Compound; Symmetry; Theory; Volume [Å³/atom]; experiment
K2AgTaS4; Fddd; r2SCAN+rVV10; 27.0; volume 27.69 Å³/atom (diffraction)
tetragonal NdCd₆; P4/mmm; DFT (r2SCAN); 24.6; -
monoclinic CaGe₄O₉; C2; DFT (r2SCAN); 12.1; -
cubic SrTiO3; Pm-3m; r2SCAN+U; 12.0; volume 11.91 Å³/atom (diffraction)
orthorhombic CoC₄N₂H₄Cl₂; Cmmm; DFT (r2SCAN); 11.8; volume 11.60 Å³/atom (180 K, diffraction)
orthorhombic PrLuO₃; Pnma; r2SCAN+rVV10; 14.3; -
triclinic CsSbAsS₄; P1̄; r2SCAN+rVV10; 27.1; -
monoclinic Dy₂Pd₂Ga; C2/c; DFT (r2SCAN); 20.3; -
polar orthorhombic zirconia; -; DFT (r2SCAN); 11.4; volume 11.28 Å³/atom (diffraction)
HfAu; P4/nmm; DFT (r2SCAN); 19.3; -
orthorhombic Fe₅Pt; Cmmm; DFT (r2SCAN); 12.5; -
cubic Ba₂YIrO₆; Fm3̄m; DFT (r2SCAN); 14.6; -
orthorhombic Y₂PtGe; Amm2; DFT (r2SCAN); 22.7; -
tetragonal Sc₅SiTe₄; I4/m; DFT (r2SCAN); 24.7; -
NiRh6Ga5; Immm; DFT (r2SCAN); 13.3; -
Li2ZrN2; P-3m1; rev-vdW-DF2; 10.1; -